First-principles data

compound	symmetry	case	method	calculated VBM–CBM gap [eV]	observed
Co2 Ni1 Pt3	C2/m, #12	(100)-oriented surface, slab thickness = 19.6 Å	PBEsol	0.00	-
Sc2Pt3Si2	-	(010) film, about 9 Å thick, with Lu for the outermost Sc	PBE	0.00	-
ordered Hf0.5Zr0.5S2	C2/m, #12	-	PBE0@PBE	2.30	-
alpha-Ga2O3	R-3c	(0001) surface, 9.1 Å film	HSE06@PBE	4.29	bulk Ga2O3 (α, corundum, R-3c): band gap 5.1 eV
orthorhombic MgSiN2	Pna21	(010) surface, 12.9 Å film	r2SCAN	3.54	bulk MgSiN2 (wurtzite-type superstructure, orthorhombic, Pna21): band gap 5.6 eV (powder, X-ray absorption and emission spectroscopy)
lithium gallate (LiGaO2)	Pna21, #33	(100)-oriented surface, slab thickness = 8.1 Å	HSE06@PBE	3.67	bulk LiGaO2 (Pna21): band gap 5.6 eV (powder, optical band gap)
Ca1 Hf1 Si2	Amm2, #38	-	rVV10	0.00	-
Al1 Ga1 In1 N3	Cm, #8	(010)-oriented surface, slab thickness = 8.1 Å	HSE06@PBE	2.26	-